| compound | symmetry | case | theory | remark | result | experiment |
|---|---|---|---|---|---|---|
| Co$_{2}$Si$_{2}$Zr | I4/mmm, no. 139 | -2.25% uniaxial strain along [110] | PBEsol | - | average lateral strain 0.506 % | - |
| Ca$_{3}$SSi | P3m1, no. 156 | at 2 GPa | PET-OMAD-S (machine-learned potential) | - | mean atomic volume 25.5 Å³/atom | - |
| FeO$_{6}$Sr$_{2}$V | P4/mmm, no. 123 | at 16 GPa | LDA | - | magnetic moment 0.25 Bohr magnetons per atom | - |
| GeHfNb$_{3}$Si$_{3}$ | Pm, no. 6 | - | PBE | - | distance from germanium to the closest atom in its first coordination shell 2.538 Å; maximum distance from Ge to its first-shell neighbors 2.885 Å | - |
| InMn$_{2}$NaSe$_{4}$ | I$\bar{4}$2m, no. 121 | - | PBE | - | ΔH$_{f}$ -0.61 eV atom⁻¹ | - |
| CdMn$_{3}$Se$_{4}$ | P3m1, no. 156 | - | PBE | doubtful: the gap is so narrow that the bands may be inverted | electron effective mass m* 0.05 m_e | - |
| AsGa | P6$_{3}$/mmc, no. 194 | - | GFN1-xTB (tight binding) | - | mean atomic volume 19.8 Å³/atom | AsGa (F-43m): volume = 22.59 Å³/atom (diffraction) |
| rock-salt MgSe | Fm$\bar{3}$m, no. 225 | - | GW (G0W0@PBE) | - | calculated energy gap 2.92 eV | MgSe (zinc blende, F-43m): band gap = 4.05 eV (300 K) |
| O$_{6}$Sc$_{2}$SnZn | P$\bar{6}$m2, no. 187 | at 4 GPa | revPBE | - | calculated energy gap 0.51 eV | - |
| alpha-quartz O$_{2}$Si | P3$_{2}$21, no. 154 | - | r2SCAN | - | mean atomic volume 12.7 Å³/atom | volume = 12.58 Å³/atom (298 K, diffraction) |
| C$_{3}$Ge$_{3}$Si$_{4}$Sn$_{2}$ | Cm, no. 8 | +2.4% biaxial strain in the (010) plane | SCAN | - | DOS near E$_{F}$ (about ±0.4 eV) 0.180 states/eV per atom | - |
| PbS$_{3}$Si | R3c, no. 161 | - | PBEsol | - | unit-cell parameter a 6.598 Å; unit-cell parameter c 21.26 Å; ρ 4.121 g/cm³; mean distance to the closest neighbouring atom 2.217 Å; distance from sulfur to the closest atom in its first coordination shell 2.047 Å; maximum distance from S to its first-shell neighbors 2.047 Å | - |
| GaIn$_{3}$SSe$_{3}$ | P3m1, no. 156 | -1.5% biaxial strain in the (0001) plane | PBE+D3(BJ) | - | lowest optical-branch frequency at the BZ center (negative for an imaginary mode) 18.71 cm^-1 | - |
| L12 NbCo3 | Pm-3m | - | AM05 | - | mean atomic volume 11.6 Å³/atom | - |
| Bi$_{2}$LaO$_{6}$Ti | P3m1, no. 156 | - | PBE | - | ρ 7.875 g/cm³; mean distance to the closest neighbouring atom 2.264 Å; unit-cell parameter a 3.769 Å; unit-cell parameter c 12.01 Å; mean distance between the Bi site and its first-shell neighbors 2.411 Å | - |
| Co$_{2}$FeMg | Fm$\bar{3}$m, no. 225 | - | SevenNet-0 (machine-learned potential) | - | ΔH$_{f}$ 0.03 eV atom⁻¹ | - |
| Nb$_{2}$O$_{5}$ | Pbam, no. 55 | +1% uniaxial strain along [010] | r2SCAN | without LO-TO splitting | highest phonon wavenumber at q = 0 (without LO–TO splitting) 984 cm^-1 | unstrained Nb2O5 (H, P2/m): highest zone-centre phonon = 995 cm⁻¹ (298 K) |
| GeSi7 | P-43m | +1% uniaxial strain along [111] | GW (G0W0@PBE) | - | calculated lowest direct band-gap energy E$_{dir}$ 0.835 eV | - |
| Ga$_{2}$SeTe | - | two-dimensional crystal, -1% uniaxial strain along a shortest lattice vector | HSE06@PBE | doubtful | VBM depth below vacuum 5.84 eV | - |
| O$_{3}$PbTi | Pm$\bar{3}$m, no. 221 | at 5 GPa | WC | doubtful | electron effective mass m* 0.63 m_e | - |
| Nb$_{5}$Ti$_{2}$ | C2/m, no. 12 | - | revPBE | - | calculated energy gap 0.00 eV | - |
| HfO$_{6}$Zr$_{2}$ | Immm, no. 71 | - | PBE | doubtful: it includes the strain energy of another functional's geometry | ΔH$_{f}$ -3.38 eV atom⁻¹ | - |
| ZrPtSi2 | Pmc21 | - | PBE | - | calculated energy gap 0.00 eV | - |
| Li2PdP2O7 | Imma | +1.5% uniaxial strain along [100] | PBE | - | maximum distance from Li to its first-shell neighbors 2.047 Å; average lateral strain -0.502 % | - |